First-principles data

- MnFePtNi [Pmmm], -1.5% uniaxial strain along [001]: DFT (PBEsol) net spin moment 0.00 μB/atom
- ScNiAs [F-43m]: DFT (r2SCAN) ΔEf -1.10 eV/atom
- IrNiGe2 [Pmn21], +1% biaxial strain in the (001) plane, other dimensions held: DFT (PBE) mean nearest-neighbour distance 2.440 Å, minimum first-shell coordination distance d_min of Ir 2.444 Å, maximum distance from Ir to its first-shell neighbors 3.066 Å
- Ba2ZrSnO6 [P4/mmm], +2.4% biaxial strain in the (001) plane: MACE-MPA-0 (machine-learned potential) strain energy 14.30 meV atom⁻¹, average of the two in-plane principal stresses (tension taken as positive) 6.008 GPa
- chalcopyrite AgAlSe2, +3% biaxial strain in the (110) plane: HSE06@PBE theoretical bandgap 2.00 eV [observed: unstrained AgAlSe2 (chalcopyrite, I-42d): band gap = 2.55 eV]
- Li2Ba2PAs [Pmm2]: DFT (PBE) theoretical direct gap Eg,dir 0.635 eV
- Ba2SnPbO6 [P4/mmm], at 4 GPa: BLYP cell volume per atom 16.1 A^3/atom
- AlBP2 [P1], P1 order: PET-OMat-S (machine-learned potential) cell volume per atom 16.2 A^3/atom
- trigonal Se [P3221]: r²SCAN+D3(BJ) cell volume per atom 27.0 A^3/atom [observed: volume = 27.26 Å³/atom (diffraction)]
- CoNi3Cu2Sn2 [Pm]: MACE-MPA-0 (machine-learned potential) cell volume per atom 13.3 A^3/atom
- La2PtSnO6 [R-3]: MACE-MPA-0 (machine-learned potential) cell volume per atom 14.2 A^3/atom
- In8TeSSe6 [R3m], -2% biaxial strain in the (0001) plane: r²SCAN+D3(BJ) hole eff. mass (directional harmonic avg.) 0.265 m_e
- LiNbSe3 [C2]: PET-MAD-S 1.6 (machine-learned potential) cell volume per atom 22.1 A^3/atom
- TaFeGe [P-62m], no spin: DFT (PBE) (remark: doubtful: it includes the strain energy of another functional's geometry) E − EFM (reference started ferromagnetic) -0.01 meV per Fe atom
- smithsonite (ZnCO3) [R-3c]: mBJ electron effective mass m* 0.87 m_e
- Mn3NiN [P4/mmm]: DFT (PBE) cell volume per atom 10.8 A^3/atom [observed: Mn3NiN (Pm-3m): volume = 11.74 Å³/atom (diffraction)]
- AlNbC2 [P63mc]: DFT (PBEsol) electron effective mass m* 0.50 m_e
- InSc2N3 [I4/mmm]: PET-MAD-S 1.6 (machine-learned potential) ΔEf -1.44 eV/atom
- Li16TaNbP8O [R3], +1% biaxial strain in the (0001) plane: DFT (PBEsol) a-axis length 7.082 Å, lattice parameter c 29.66 Å, D_calc 2.509 g/cm3, mean nearest-neighbour distance 2.343 Å, minimum first-shell coordination distance d_min of Nb 2.355 Å, maximum distance from Nb to its first-shell neighbors 2.370 Å
- AlAg [C2/m]: DFT (PBEsol) cell volume per atom 17.0 A^3/atom [observed: AlAg (R-3m): volume = 17.18 Å³/atom (diffraction)]
- beta-quartz SiO2: DFT (PBEsol) relative energy vs. the C2 polymorph -24.88 meV atom⁻¹
- Ga5AlN6 [P3m1], -1.5% biaxial strain in the (0001) plane: DFT (PBEsol) hole eff. mass (directional harmonic avg.) 0.529 m_e, strain energy 7.014 meV atom⁻¹, average of the two in-plane principal stresses (tension taken as positive) -6.853 GPa
- Ga3AlN4 [P3m1], +3% biaxial strain in the (0001) plane, other dimensions held: HSE06@PBE theoretical direct gap Eg,dir 3.154 eV [observed: Ga3AlN4 (alloy, P63mc): band gap = 3.95 eV (film, 106 nm, 300 K, spectroscopic ellipsometry)]
- Ca2Ge [Pnma], -0.5% biaxial strain in the (001) plane: DFT (PBEsol) cell volume per atom 26.8 A^3/atom [observed: unstrained Ca2Ge (P63mc): volume = 31.39 Å³/atom (diffraction)]
- cubic CsSnBr3 [Pm-3m]: DFT (LDA) Hill shear modulus 10.31 GPa, VRH Young's modulus 27.79 GPa, elastic stiffness constant C11 70.68 GPa, elastic stiffness constant C12 10.38 GPa, elastic stiffness constant C44 4.02 GPa, Poisson's ratio νH in the Hill approximation 0.348
- Au2AgInSn [P-6m2]: DFT (PBE) cell volume per atom 23.3 A^3/atom
- YScIn2N4 [R-3m], -1.5% uniaxial strain along [11-20]: MACE-MPA-0 (machine-learned potential) cell volume per atom 13.0 A^3/atom
- In2Ga5As7 [P1]: PET-MAD-S 1.6 (machine-learned potential) compression modulus 59 GPa
- Bi2Se2Te, 2D slab, -2% biaxial strain in its plane: HSE06@PBE theoretical bandgap 1.76 eV
- BeSm3CrS7 [P63]: DFT (PBE) cell volume per atom 20.8 A^3/atom
- BaPbSn2O6 [Pmm2]: DFT (PBEsol) electron effective mass m* 0.23 m_e
- PtPdSe2S2, 2D slab, +1% uniaxial strain along a shortest lattice vector: HSE06@PBE (remark: doubtful) E_vac − E_VBM 6.39 eV